Calculated properties

Compound; Space group; System; Method; Remark; Result; measured
Hf3GeO8; P2/m; -; r²SCAN; -; "theoretical widest gap near the Fermi level 3.201 eV; theoretical gap between filled and empty levels 3.201 eV"; -
triclinic Ba2SnTe3; No. 2; P dopant on a Te site (5-fold site), substituted fraction x = 1/18; DSH; -; "theoretical widest gap near the Fermi level 1.254 eV; theoretical gap between filled and empty levels 1.055 eV; net spin moment of the cell 1 μB; largest spin moment on one atom 0.210 μB"; -
monoclinic SiP2O7; No. 14; -; HLE16; -; "theoretical widest gap near the Fermi level 5.475 eV; theoretical gap between filled and empty levels 5.475 eV"; -
Mg3Zn5S8; P3m1; neutral S interstitial, 48-atom cell; HSE06; -; "theoretical widest gap near the Fermi level 2.672 eV; theoretical gap between filled and empty levels 2.672 eV"; -
wurtzite CdTe; P63mc; -; GLLB-SC; -; "theoretical widest gap near the Fermi level 1.380 eV; theoretical gap between filled and empty levels 1.380 eV"; CdTe (P63mc): band gap = 1.47 eV (film, UV-Vis absorption)
monoclinic BaAgBiSe3; No. 11; Sb dopant on a Bi site, substituted fraction x = 1/4; HSE06; -; "theoretical widest gap near the Fermi level 1.476 eV; theoretical gap between filled and empty levels 1.476 eV"; -
In3Ga2P5; I-4m2; Te substituting for P (next to 2 Ga and 2 In), 10% Te; PBEsol; -; "theoretical widest gap near the Fermi level 0.607 eV; theoretical gap between filled and empty levels 0.000 eV"; -
monoclinic NiPSe3; No. 12; -; r2SCAN+rVV10; not the ground state; "theoretical widest gap near the Fermi level 0.424 eV; theoretical gap between filled and empty levels 0.424 eV"; optical gap = 1.2 eV